Mg3ZnO4 [I4/mmm] by HSE06+BSE => RI at 589 nm (incl. excitons) 1.885
Br1 Cl3 K1 Na2 Tl1 [Pm, no. 6], ε$_{biax}$ = -1.5% in the (001) plane by HSE06+BSE => lowest direct exciton binding energy 0.779 eV, energy of the first bright exciton 3.837 eV, RI at 589 nm (incl. excitons) 2.010
Al1 As1 In1 P1 [P3m1, no. 156], -3% [1$\bar{1}$00] uniaxial strain by N12 => elastic strain energy 6.931 meV atom⁻¹, uniaxial tensile stress (negative in compression) -3.067 GPa
Co3 Mo1 [Pm$\bar{3}$m, no. 221] by DFT (PBEsol) => formation energy per atom -0.05 eV/atom; vs observed: Co3 Mo1 (P63/mmc): formation enthalpy = -21.2 kJ/mol (298 K, solid-electrolyte emf data)